In₈Cu₂Li₂AsP₃S₈ [Pm]
functional: PBEsol
heat of formation: -0.53 eV atom⁻¹

InPd₆La₂ [P-3m1]
functional: SG4
remark: doubtful: it includes the strain energy of another functional's geometry
heat of formation: -0.70 eV atom⁻¹

Al₂V₂B [Amm2]
functional: r2SCAN
heat of formation: -0.11 eV atom⁻¹

CsRbPdSe2 [C2/m]
functional: HSE06
heat of formation: -1.03 eV atom⁻¹

Ga5P2As2Sb [C2]
functional: TM
remark: doubtful: it includes the strain energy of another functional's geometry
heat of formation: -0.27 eV atom⁻¹

Pt₂ScSi₂ [P4/nmm]
functional: r2SCAN
heat of formation: -1.03 eV atom⁻¹

YScN2 [I41/amd]
functional: LDA
heat of formation: -2.22 eV atom⁻¹

RhMnCl₆ [C2], two-dimensional crystal, 1-layer
functional: r²SCAN+rVV10
heat of formation: -1.09 eV atom⁻¹

YSc2N3 [P21/m]
functional: PBEsol
heat of formation: -1.95 eV atom⁻¹

Zn₃Mg₂S₃Te₂ [R3m]
functional: MS1
remark: doubtful: it includes the strain energy of another functional's geometry
heat of formation: -0.90 eV atom⁻¹

AlLa₅Mg₄ [P4/mmm]
functional: r2SCAN
heat of formation: -0.18 eV atom⁻¹

Al₄Rh₃Pt [Im-3m]
functional: SCAN
heat of formation: -1.28 eV atom⁻¹

rhombohedral FeLaO₃ [R-3c]
functional: WC
remark: doubtful: it includes the strain energy of another functional's geometry
heat of formation: -2.54 eV atom⁻¹
measured: FeLaO3 (Pnma): formation enthalpy = -1374 kJ/mol (298 K)

Sc₄Rb₃CsS₈ [R3m]
functional: WC
remark: doubtful: it includes the strain energy of another functional's geometry
heat of formation: -1.96 eV atom⁻¹

InCuSrSeS₂ [Cmc2₁]
functional: PBEsol
heat of formation: -0.97 eV atom⁻¹

Ga₄Au₂Sr₃ [C2/m]
functional: HSE06
remark: doubtful: it includes the strain energy of another functional's geometry
heat of formation: -0.59 eV atom⁻¹

SnZn₄Ge₃N₈ [P1]
functional: PET-OMat-S+D3(BJ) (machine-learned potential)
heat of formation: -0.27 eV atom⁻¹

Ta2Pd18InGa3 [I4/mmm]
functional: HSE06
remark: doubtful: it includes the strain energy of another functional's geometry
heat of formation: -0.65 eV atom⁻¹

W₄TaS₈Se₂ [Cm], two-dimensional crystal, 1-layer
functional: optB88-vdW
remark: doubtful: it includes the strain energy of another functional's geometry
heat of formation: -0.90 eV atom⁻¹

ordered CdSe₀.₂₅Te₀.₇₅ [Amm2]
functional: PET-OMAD-S (machine-learned potential)
heat of formation: -0.41 eV atom⁻¹

Hf2CS [R3m]
functional: AM05
heat of formation: -1.39 eV atom⁻¹

YMg₂As₂ [P-3m1]
functional: optB88-vdW
remark: doubtful: it includes the strain energy of another functional's geometry
heat of formation: -0.87 eV atom⁻¹

NbMoS4 [Pmmn]
functional: MS-PBEl
remark: doubtful: it includes the strain energy of another functional's geometry
heat of formation: -0.87 eV atom⁻¹

Ga₃In₂ScN₆ [P3m1]
functional: PBEsol
heat of formation: -0.51 eV atom⁻¹

KRbS [Pnma]
functional: PBEsol
heat of formation: -1.07 eV atom⁻¹

ZnPdMg₃ [C2/m]
functional: r²SCAN+SOC
remark: doubtful: it includes the strain energy of another functional's geometry
heat of formation: -0.33 eV atom⁻¹

In₂NaI₃ [Immm]
functional: PET-OMat-S (machine-learned potential)
heat of formation: -0.84 eV atom⁻¹

ordered BiI₂.₅Br₀.₅ [P1]
functional: PBEsol+D3
remark: doubtful: it includes the strain energy of another functional's geometry
heat of formation: -0.84 eV atom⁻¹

La₄PSbAs₂ [Cmmm]
functional: HSE06
remark: doubtful: it includes the strain energy of another functional's geometry
heat of formation: -1.73 eV atom⁻¹

In₃AgAu₆ [P2₁/m]
functional: PBEsol
heat of formation: -0.13 eV atom⁻¹

Ga₂CuPd₃ [P4/mmm]
functional: LDA
remark: doubtful: it includes the strain energy of another functional's geometry
heat of formation: -0.46 eV atom⁻¹

Rh₈Ti [I4/mmm]
functional: N12
remark: doubtful: it includes the strain energy of another functional's geometry
heat of formation: -0.25 eV atom⁻¹